Simulation summary

Sr2Pb4O4BrCl3 in P1
functional: r2SCAN+rVV10
hole mass (harmonic mean over directions): 2.675 m_e
energy of mixing from SrPb2O2Cl2 and SrPb2O2Br2 in the C2/m structure: 0.832 meV/atom

D022 TiAl3 in I4/mmm
functional: r2SCAN+SOC
density of states within about 0.4 eV of the Fermi level: 0.423 states/eV per atom

GaAl3Sb4 in P3m1, substitutional Si impurity at the Ga site, 1 in 4
functional: HSE06
substitution energy: 1.68 eV

KCO2H(1 0 0) in Cmcm, 8.8 Å film
functional: SCAN
remark: doubtful: it includes the strain energy of another functional's geometry
surface energy: 0.34 J/m2

LaI3 in Cmcm, two-dimensional (2D) nanosheet, 1 layer
functional: r2SCAN+D3(BJ)
computed band gap: 2.54 eV
expt.: bulk LaI3 (Cmcm): band gap = 3.3 eV

Zr4RhGe(1 0 0) in I422, 9.8 Å film
functional: HSE06
density of states within about 0.2 eV of the Fermi level: 0.836 states/eV per atom

Sc6SnGeN in F-43m
functional: HSE06
remark: doubtful: it includes the strain energy of another functional's geometry
energy of mixing from Sc6Sn2N and Sc6Ge2N in the Fm-3m structure: 9.092 meV/atom

SnBiSe3 in R-3
functional: r2SCAN+rVV10
onset of strong absorption (10 per μm): 1.531 eV
reflectance at 589 nm: 39.56 %
refractive index at 589 nm: 4.213
extinction coefficient at 589 nm: 0.842
refractive index at 193 nm: 1.428
extinction coefficient at 193 nm: 1.815